DFT results

We ran r2SCAN meta-GGA on Ca3Ge4Pd2 in No. 12 and found that its calculated bandgap energy is 0.00 eV.
When Bi5Nb3O15 in Pnc2 is calculated with HSE06 hybrid DFT, the calculated bandgap energy is 2.56 eV.
When Rb2InBr3 in C2/c is calculated with r2SCAN+rVV10, the calculated bandgap energy is 3.22 eV.
When AsIn3Te3 in No. 8 is calculated with GW (G0W0 from HSE06), the calculated bandgap energy is 0.73 eV.
When As2LiPaPd2 in No. 164 is calculated with r2SCAN meta-GGA, the calculated bandgap energy is 0.37 eV.
We ran r2SCAN meta-GGA on SrCo2Al9 in P6/mmm and found that its calculated bandgap energy is 0.00 eV. Experiment gives SrCo2Al9 (P6/mmm) a band gap of 0 eV (a metal, no gap).
When Cd2Cl7CsRb2 in No. 139 is calculated with HSE06 hybrid DFT, the calculated bandgap energy is 3.90 eV.
We ran HSE06 hybrid DFT on KPmIn2I6 in R3 (remark: 4f levels left out) and found that its calculated bandgap energy is 3.03 eV.
We ran HSE06 hybrid DFT on Cs2HgGeTe4 in I-42m and found that its calculated bandgap energy is 1.19 eV.
When CsCuDy2S4 in No. 63 is calculated with HSE06 hybrid DFT (remark: 4f levels left out), the calculated bandgap energy is 1.98 eV.
We ran r2SCAN+rVV10 on C12H6MnN2O4 in C2/c and found that its calculated bandgap energy is 1.26 eV.
We ran r2SCAN+U+rVV10 on Co2MnO6 in No. 64 and found that its calculated bandgap energy is 1.34 eV.
We ran r2SCAN meta-GGA on AlBaCu in No. 198 and found that its calculated bandgap energy is 0.00 eV.
We ran r2SCAN+rVV10 on Rb2Se2TeTi in No. 12 and found that its calculated bandgap energy is 1.08 eV.
When Zr3Nb in Cmcm is calculated with r2SCAN meta-GGA, the calculated bandgap energy is 0.00 eV.
We ran HSE06 hybrid DFT on Fe2ScSnO6 in P1 and found that its calculated bandgap energy is 1.73 eV.
We ran HSE06 hybrid DFT on Cu2GeSSe2 in No. 36 and found that its calculated bandgap energy is 0.97 eV.
When Na8P4Ti in No. 227 is calculated with HSE06 hybrid DFT, the calculated bandgap energy is 2.08 eV.
When glaserite-type LuO8P2Rb3 is calculated with HSE06 hybrid DFT, the calculated bandgap energy is 6.55 eV.
We ran HSE06 hybrid DFT on Ac2CuO8Os in No. 2 and found that its calculated bandgap energy is 0.96 eV.
When HO5PSi in No. 15 is calculated with HSE06 hybrid DFT, the calculated bandgap energy is 7.91 eV.
When rock-salt HgSe in No. 225 is calculated with HSE06 hybrid DFT, the calculated bandgap energy is 0.00 eV. Measurements on HgSe (F-43m) find a band gap of 0.0 eV (zero-gap material).
When SrV2O6 in C222 is calculated with HSE06 hybrid DFT, the calculated bandgap energy is 4.37 eV.
When heideite (FeS4Ti2) is calculated with HSE06 hybrid DFT, the calculated bandgap energy is 0.38 eV.